| crystal | space group | functional | elastic constant C44 [GPa] | Poisson's ratio (Hill average) | longitudinal speed of sound in a polycrystal [km/s] | transverse speed of sound in a polycrystal [km/s] | elastic Debye temperature [K] | measured |
|---|---|---|---|---|---|---|---|---|
| molybdenum (Mo) | - | DFT (PBEsol) | 107.2 | 0.304 | 6.541 | 3.469 | 464.7 | C44 109 GPa (body-centered cubic, quoted earlier experiment), Poisson's ratio 0.31 (polycrystal, 295 K), longitudinal speed of sound 6250 m/s (bcc), transverse speed of sound 3350 m/s (bcc), Debye temperature 375 K (calorimetric, heat capacity fit) |
| rhombohedral RuIrNi2Al4 | #166 | SevenNet-0 (machine-learned potential) | 35.08 | 0.406 | 5.585 | 2.218 | 318.7 | - |